DFT results

Within GGA-PBE, the platinum cadmium carbide PtCdC2 (P4/nmm) (at 15 GPa) (remark: doubtful) is found to have a c of 6.975 Å, a shortest Cd–neighbor distance in the first coordination shell of 2.158 Å and a distance from cadmium to the furthest atom in its first coordination sphere of 2.158 Å. Within GGA-PBE, Ag3Cu3Sn2 intermetallic (Pm) is found to have an E_f of 0.04 eV atom⁻¹. Within GGA-PBEsol, Ba3In2O6 (I4/mmm) is found to have a cell volume per atom of 17.1 Å3/atom. When it is measured, the volume is 17.29 Å³/atom (diffraction). the magnesium cobalt nickel carbide Mg2Co3Ni3C2 (P-4m2) was studied in GGA-PBEsol, where its lattice parameter a equals 3.742 Å, its c equals 7.514 Å, its crystallographic density Dx equals 6.715 g/cm³ and its mean nearest-neighbour (NN) spacing equals 2.025 Å. Within r²SCAN, Hg2 Se1 Te1 (R3m) (on the lattice of Cd2SeTe) (remark: without LO-TO splitting) is found to have a highest phonon wavenumber at q = 0 (without LO–TO splitting) of 163 cm⁻¹. the tungsten molybdenum telluride WMoTe4 (Pmma) was studied in optB88-vdW, where its E_f equals -0.13 eV atom⁻¹. Within DFT-LDA, Ge1 Mo2 Pb1 Te6 (R3) is found to have a total magnetic moment per atom of 0.39 μ_B/atom. HZO (HfZrO4) (Cmmm) (+1.6% uniaxial strain along [001], other dimensions held) was studied in GGA-PBEsol, where its elastic strain energy equals 4.331 meV per atom and its uniaxial normal stress (compression negative) equals 7.272 GPa. hexagonal GeSb4Te7 (P-3m1) was studied in GGA-PBEsol (remark: doubtful: it includes the strain energy of another functional's geometry), where its E_f equals -0.13 eV atom⁻¹. As measured, it has a formation enthalpy of -135.32 kJ/mol, or -0.11687 eV/atom (layered tetradymite-like, 298 K, silver-saturated, extrapolated from 455-505 K, EMF of galvanic cells). LiNbO3-type InFeO3 (R3c) (-1% biaxial strain in the (11-20) plane) was studied in SevenNet-l3i5 (machine-learned potential) (remark: not the ground state), where its elastic strain energy equals 1.747 meV per atom and its average in-plane stress (tensile positive) equals -2.400 GPa. the tantalum vanadium carbide Ta2VC3 (Immm) (+1.2% biaxial strain in the (001) plane) was studied in MACE-MPA-0 (machine-learned potential), where its cell volume per atom equals 10.7 Å3/atom. Within PET-MAD-S 1.6 (machine-learned potential), the yttrium scandium aluminum nitride Y6ScAlN8 (P2/m) is found to have a polycrystalline shear modulus in the Voigt-Reuss-Hill approximation of 103.3 GPa and an E_VRH of 254.9 GPa.